DFT results

At the PBE level, a neutral O vacancy (site 3 of 4) in GeSi3O8 (Pmmm) (36-atom cell, from the pure elements) shows a formation enthalpy of 4.5 eV. According to PBE, a neutral O interstitial in RbAsF6 (R-3) (24-atom cell) has a computed maximum bandgap in the neighbourhood of the Fermi energy of 3.788 eV and a computed E$_{LUMO}$ − E$_{HOMO}$ of 3.788 eV. According to PBEsol, the (111) cesium hexachlorohafnate surface (Fm-3m) (5.9 Å slab) has an electron affinity (EA) of 2.6 eV. According to HSE06+D3(BJ)-ATM, the (110) chalcopyrite-type NaPN$_2$ surface (7.0 Å slab) has a computed minimum direct energy gap of 4.369 eV. At the HSE06@PBE level, the (110) surface of rock-salt PbSe (Fm-3m) (4.4 Å film) shows a computed minimum direct energy gap of 2.281 eV. In the lab, bulk PbSe (rocksalt, Fm-3m) shows a smallest direct gap of 0.29 eV (300 K). At the PBE level, the (010) Zn$_3$MgO$_4$ surface (Amm2) (11.9 Å slab) (remark: doubtful: the gap is so narrow that the bands may be crossed or inverted) shows a computed minimum direct energy gap of 0.090 eV. Measurements on Mg0.25Zn0.75O (alloy, wurtzite, P63mc) find a band gap of 3.8 eV (film, 300 K, optical absorption). At the r²SCAN+rVV10 level, the (10-10) surface of LaNiZn (P-62m) (6.2 Å film) shows a workfunction of 2.7 eV. According to revTPSS, neutral S on the Te site (S$_\text{Te}$) (9-fold site) in PdPtTe$_2$S$_2$ (Pm) (cell size N$_{atoms}$ = 24) has a DOS near E$_F$ (about ±0.4 eV) of 0.329 states/eV per atom. At the PET-OMat-S+D3(BJ) (machine-learned potential) level, InAl$_3$As$_4$ (P-43m) shows an atomic volume of 24 Å³ per atom. At the PBE level, the (111) fcc nickel surface (18.0 Å slab) shows a magnetic moment per atom of 0.7 μB per atom. According to r²SCAN, a neutral Ta vacancy (V$_\text{Ta}$) (site 2 of 3) in TaSrNO$_2$ (C2/m) (cell size N$_{atoms}$ = 40) (remark: doubtful) has a total spin moment per cell of 5 μB. According to PBEsol, Sn incorporated on the P sublattice (Sn$_\text{P}$) in InBNP (P3m1) (doped with 11.1% tin) (remark: doubtful) has a total spin moment per cell of 0.138 μB and a largest single-site spin moment (m$_{max}$) of 0.021 μB.